Calculated properties

- CdZn₃SeS₂Te (Cm, #8): OFR2 (remark: doubtful) m_h* (harmonic average over directions) 0.340 m_e
- ordered Rb₀.₅Cs₀.₅Br (R3̄m, #166): GW (G0W0 from r2SCAN) computed bandgap energy 7.02 eV
- Pt₃In₄ (R3̄m, #166): HSE computed bandgap energy 0.00 eV
- Cu₃Ir₄Si₂ (P3̄m1, #164): r2SCAN+SOC average volume per atom 12.7 Å3/atom
- W₂Ru (P4/mmm, #123): r²SCAN mass per unit volume 17.01 g/cm³, average nearest-neighbor distance ⟨d_NN⟩ 2.694 Å, unit cell dimension a 3.196 Å, c 8.957 Å, avg. NN distance at the W site (8 neighbors) 2.714 Å
- Mg₂Zn₂Se₃Te (R3m, #160): mTASK CBM effective mass 0.24 m_e
- Ba₂LaRuO₆ (R3̄, #148), +2% [0001] uniaxial strain, lateral dimensions fixed: PBEsol+DMFT (remark: not the ground state) computed bandgap energy 1.37 eV
- HfTiSe2Te2 (P3m1): r2SCAN+rVV10 formation enthalpy -1.15 eV atom⁻¹
- ordered Ge₀.₆Si₀.₄ (R3̄m, #166), +1.5% isotropic strain within the (0001) plane: GGA-PBEsol strain energy E_s 5.543 meV/atom, half-trace of the in-plane stress tensor (compression negative) 2.670 GPa
- YCu₅Te (P4/mmm, #123): r²SCAN (remark: doubtful: two programs disagree under PBEsol) average volume per atom 17.5 Å3/atom
- Hg8Se3Te5 (P3m1): MGGAC (remark: doubtful: so small a gap may close between the k-points) computed bandgap energy 0.03 eV
- Rb₂Ag₂TiSe₄ (C222, #21): PBEsol+DMFT maximum dynamically screened moment of a d shell in the paramagnetic state 0.000 μ_B, largest instantaneous d-electron local moment 1.513 μ_B
- Nb₃As (Pm3̄n, #223): HISS average volume per atom 16.5 Å3/atom; vs measured: Nb3As (P42/n): volume = 17.22 Å³/atom (diffraction)
- Pb3HgTe4 (R3m): AM05 (remark: doubtful: it includes the strain energy of another functional's geometry) formation enthalpy -0.17 eV atom⁻¹
- FrPtH₂ (Cmcm, #63): r²SCAN (remark: doubtful: the k-mesh, or the interpolation on it, may be too coarse) D(E) averaged from about 0.2 eV below to about 0.2 eV above E_F 0.155 states/eV per atom
- V3HfCN3 (I4mm): MACE-MPA-0 (machine-learned potential) lowest optical-branch frequency at the BZ center (negative for an imaginary mode) 108.1 1/cm